First-principles data

PET-MAD-S 1.6 (machine-learned potential) run on cadmium telluride finished: mean atomic volume = 35.2 Å3/atom; vs experiment: volume = 34.01 Å³/atom (diffraction)
PET-OMat-S (machine-learned potential) run on wurtzite cadmium sulfide finished: mean atomic volume = 26.2 Å3/atom; vs experiment: volume = 25.12 Å³/atom (diffraction)
DFT-PBE run on Ni-In compound NiIn3 (C2/m) finished: mean atomic volume = 21.9 Å3/atom
PET-OMat-S (machine-learned potential) run on Zr-Ni-Al compound ZrNiAl (P-62m) finished: mean atomic volume = 16.0 Å3/atom